DFT results

Calculations on chalcopyrite-type zinc silicon phosphide (-3% uniaxial strain along [110]) with PBEsol yield a computed minimum direct band gap of 1.111 eV. Experiment gives unstrained ZnSiP2 (chalcopyrite, I-42d) a smallest direct gap of 2.96 eV (298 K, at Gamma).
With PET-OMAD-S (machine-learned potential), we obtain for orthorhombic lead(II) bromide (at 6 GPa) (remark: without LO-TO splitting) a highest Γ-point phonon frequency of 160 cm^-1.
Calculations on SnGe3SSe3 (space group R3m) with HSE06 (remark: doubtful: it includes the strain energy of another functional's geometry) yield an E_f of -0.19 eV atom⁻¹.
With r2SCAN+D4, we obtain for AgZn2AlS4 (space group I-42m) a volume per atom of 20.1 Å³/atom.
Calculations on MgAg2SiSe4 (space group I-42m) (+3% uniaxial strain along [001]) with LDA yield a computed electronic band gap of 0.43 eV.
Calculations on WMoGeSi3 (space group Amm2) with r2SCAN yield an electrical resistivity at 300 K of 14.3 μΩ·cm.
Calculations on CdZn4Te5 (space group P3m1) with r2SCAN yield a volume per atom of 29.9 Å³/atom.
Calculations on Ti4RhCu (space group P4/mmm) with PBEsol (remark: doubtful) yield a ħω_p,c of 2.511 eV.
With PBEsol+DMFT, we obtain for gamma-MoC (space group P-6m2) (+3% biaxial strain in the (10-10) plane, other dimensions held) a computed electronic band gap of 0.00 eV. Measurements on unstrained MoC (NaCl type, Fm-3m) find a band gap of 0 eV (a metal, no gap).
With LDA, we obtain for Cu3Au-type PtCu3 an average DOS within approximately ±0.2 eV of the Fermi level of 0.487 states/eV per atom and a mean magnitude of the group velocity on the Fermi surface of 5.579 10⁵ m/s.
With PET-OMat-S (machine-learned potential), we obtain for AlSc3Ru2 (space group P4/mmm) a Hill shear modulus of 49.59 GPa, an E_Hill of 129.1 GPa, a stiffness matrix element C11 of 183.0 GPa, a stiffness matrix element C12 of 71.99 GPa, a stiffness matrix element C13 of 80.09 GPa and a stiffness matrix element C33 of 148.1 GPa.
Calculations on TaTiVN3 (space group P3) with PET-OMat-S (machine-learned potential) (remark: without LO-TO splitting) yield a highest Γ-point phonon frequency of 672 cm^-1.
Calculations on Bi4Te3S3 (space group Pmn21) (+2.25% shear strain between [010] and [100]) with optB88-vdW yield a computed electronic band gap of 0.76 eV. Measurements on unstrained Bi2Te1.5S1.5 (alloy, R-3m) find a band gap of 0.2 eV (ARPES at 10-80 K).
Calculations on Sc2Si3 (space group Imm2) with HSE06 yield an E_f of -0.56 eV atom⁻¹.
With HSE06, we obtain for PbSn3Se4 (space group Cmmm) an E_f of -0.44 eV atom⁻¹.
Calculations on Ni3InSn2 (space group R32) with SevenNet-l3i5 (machine-learned potential) yield an E_f of -0.18 eV atom⁻¹.
With PBEsol, we obtain for barium magnesium tungstate (space group Fm-3m) (on the lattice of Ba2CdWO6) a static dielectric constant ε0 of 43.2. As measured, unstrained Ba2MgWO6 (perovskite, Fm-3m) has a static permittivity of 20 (ceramic, microwave frequency).
Calculations on CuAgZnSiSTe3 (space group P1) (-1.6% biaxial strain in the (001) plane) with MACE-MPA-0 (machine-learned potential) yield a lowest ω_opt(Γ) (< 0 if imaginary) of 45.42 cm^-1.
Calculations on Nb3Ir2NiZnAl2 (space group Amm2) with PBEsol yield an E_f of -0.52 eV atom⁻¹.
Calculations on Ta4VCN4 (space group P3m1) with MACE-MPA-0 (machine-learned potential) yield a stiffness matrix element C44 of 68.44 GPa, a polycrystalline Poisson's ratio ν (Hill average) of 0.339, an aggregate compressional wave velocity VP of 6.175 km/s, a polycrystalline shear wave velocity of 3.050 km/s and a Debye temperature ΘD from the average sound velocity of 463.8 K.
With LDA, we obtain for K2HSeI (space group P21/m) a volume per atom of 29.2 Å³/atom.
With PET-OMat-S+D3(BJ) (machine-learned potential), we obtain for sodium metaborate (space group Cmc21) (-1.5% uniaxial strain along [010]) (remark: doubtful: it relaxed to a cell whose proportions differ from the given one's by over 8%; without LO-TO splitting) a highest Γ-point phonon frequency of 1438 cm^-1.
Calculations on BaYAg2 (space group P4/mmm) with vdW-DF-cx yield an average DOS within approximately ±0.4 eV of the Fermi level of 0.783 states/eV per atom.
With GW (G₀W₀@r2SCAN), we obtain for K2NiF4-type Ba2ZrO4 a computed minimum direct band gap of 5.023 eV.
With PBEsol, we obtain for Al7P2Sb5 (space group R3m) a volume per atom of 26.5 Å³/atom.
With GW (G₀W₀@HSE06), we obtain for Bi2SO6 (space group Ccce) a computed electronic band gap of 4.11 eV.
Calculations on Mo4Pt3Cu (space group Cmm2) with EAM (force field) yield a volume per atom of 15.5 Å³/atom.
With r2SCAN, we obtain for ScRhPd2 (space group P4/mmm) an E_f of -0.74 eV atom⁻¹.
Calculations on Sn3HfO8 (space group Immm) (on the lattice of Sn3GeO8) with HISS yield a computed electronic band gap of 5.52 eV.
With r2SCAN, we obtain for Ag3SO4F (space group P-43m) (-3% uniaxial strain along [110], other dimensions held) a computed minimum direct band gap of 2.265 eV.
Calculations on BaPb2SnTe4 (space group P2/m) with PBEsol yield a K0 of 41 GPa.
With r2SCAN, we obtain for ScAu5Si (space group P4/mmm) an E_f of -0.32 eV atom⁻¹.